{"compound": "monoclinic ordered PtCoSi₀.₅Ge₁.₅", "space_group": "Pm, no. 6", "method": "DFT (PBEsol)", "mean atomic volume [Å³ per atom]": 14.2}
{"compound": "trigonal ordered K₁.₅Na₀.₅CrO₄", "space_group": "P-3m1, no. 164", "system": "at 1.5 GPa", "method": "DFT (PBE)", "calculated direct band gap [eV]": 2.913}
{"compound": "Ba2SbNbTe6", "space_group": "P-3m1", "method": "PET-OMat-S (machine-learned potential)", "ΔE_f [eV/atom]": -0.71}
{"compound": "Ga2TeSe", "space_group": "P3m1", "system": "at 4 GPa", "method": "HSE06@PBE", "calculated direct band gap [eV]": 1.016, "lab value": "GaTe0.5Se0.5 (alloy, monoclinic, C2/m): band gap = 1.8 eV (nanostructure, photoluminescence)"}
{"compound": "trigonal Al₂Cu", "space_group": "P-3m1, no. 164", "method": "PET-OMat-S (machine-learned potential)", "mean atomic volume [Å³ per atom]": 14.6, "lab value": "Al2Cu (I4/mcm): volume = 14.96 Å³/atom (diffraction)"}
{"compound": "rhombohedral CGe₄PbSi₄", "space_group": "R3m, no. 160", "system": "at 2 GPa", "method": "DFT (PBE)", "electronic density of states near the Fermi level (within about 0.2 eV) [states/eV per atom]": 0.234}
{"compound": "trigonal C₄Si₃Ti", "space_group": "P3m1, no. 156", "method": "hybrid DFT (HSE06)", "calculated direct band gap [eV]": 2.303}
{"compound": "tetragonal Al₂CuIr", "space_group": "P4/mmm, no. 123", "method": "DFT (PBE)", "C33 [GPa]": 197.5, "C44 [GPa]": 107.6}
{"compound": "CsCl-type RuSi", "space_group": "Pm-3m", "method": "PET-OMAD-S (machine-learned potential)", "mean atomic volume [Å³ per atom]": 12.3}
{"compound": "tetragonal Se₅TaV", "space_group": "I4mm, no. 107", "method": "DFT (PBEsol)", "net spin moment [μB per atom]": 0.08}
{"compound": "KCaLuH6", "space_group": "P-6m2", "method": "DFT (PBEsol)", "directionally averaged hole effective mass (harmonic mean) [m_0]": 0.770}
{"compound": "trigonal C₄Cs₄PdPt", "space_group": "P-3m1, no. 164", "method": "DFT (PBEsol)", "remark": "doubtful", "directionally averaged hole effective mass (harmonic mean) [m_0]": 0.464}
{"compound": "W2MoReSe8", "space_group": "P3m1", "system": "+1% uniaxial strain along [1-100]", "method": "PBE+D3(BJ)", "electronic density of states near the Fermi level (within about 0.4 eV) [states/eV per atom]": 0.253, "spin polarisation in the vicinity of the Fermi level [%]": 14.36, "highest spin magnetic moment among all atomic sites [μ_B]": 0.318, "strain energy per atom [meV per atom]": 0.635, "uniaxial stress σ (positive in tension) [GPa]": 1.363}
{"compound": "rock-salt CTa", "system": "-2% biaxial strain in the (001) plane", "method": "PET-OMat-S (machine-learned potential)", "wavenumber of the lowest-lying optical phonon at the Brillouin zone centre (negative if imaginary) [cm⁻¹]": 479.5}
{"compound": "orthorhombic Fe₃MnPd₂Pt₂", "space_group": "Pmmm, no. 47", "method": "DFT (LDA)", "electronic density of states near the Fermi level (within about 0.2 eV) [states/eV per atom]": 1.367, "spin polarisation in the vicinity of the Fermi level [%]": -17.34, "highest spin magnetic moment among all atomic sites [μ_B]": 2.785}
{"compound": "tetragonal GeS₂", "space_group": "P4₂/nmc, no. 137", "system": "-3% biaxial strain in the (001) plane", "method": "PBE+D3(BJ)", "ε(0)": 9.2}
{"compound": "Ge2Ga2Te5", "space_group": "P-3m1", "method": "DFT (PBE)", "remark": "doubtful: it includes the strain energy of another functional's geometry", "ΔE_f [eV/atom]": -0.12}
{"compound": "Al4B4N7As", "space_group": "Pm", "method": "r2SCAN+rVV10", "calculated band gap E_g [eV]": 0.00}
{"compound": "WMoTe4", "system": "sheet, +2.4% biaxial strain in its plane", "method": "HSE06@PBE", "calculated band gap E_g [eV]": 1.45}
{"compound": "cubic NiRu₇", "space_group": "Im-3m, no. 229", "method": "DFT (PBEsol)", "electronic density of states near the Fermi level (within about 0.2 eV) [states/eV per atom]": 2.104}
{"compound": "rhombohedral ordered Mg₀.₇₅Zn₀.₂₅O", "space_group": "R3m, no. 160", "system": "-1% biaxial strain in the (0001) plane", "method": "DFT (PBE)", "a [Å]": 2.977, "c lattice constant [Å]": 60.45, "mass per unit volume [g/cm^3]": 4.344, "mean nearest-neighbour distance [Å]": 2.120, "shortest Zn–neighbor distance in the first coordination shell [Å]": 2.144, "distance from zinc to the furthest atom in its first coordination sphere [Å]": 2.154}
{"compound": "monoclinic GeSi₁₀Sn", "space_group": "Cm, no. 8", "system": "+0.75% shear strain between [001] and [010]", "method": "GFN1-xTB (tight binding)", "calculated direct band gap [eV]": 0.484}
{"compound": "rhombohedral ordered Ta₀.₂₅Nb₀.₇₅N", "space_group": "R-3m, no. 166", "method": "r2SCAN+rVV10", "mean atomic volume [Å³ per atom]": 10.9}
{"compound": "tetragonal MoO₂", "space_group": "P4₂/mnm, no. 136", "system": "on the lattice of PbO2", "method": "DFT (PBEsol)", "wavenumber of the lowest-lying optical phonon at the Brillouin zone centre (negative if imaginary) [cm⁻¹]": -185.8}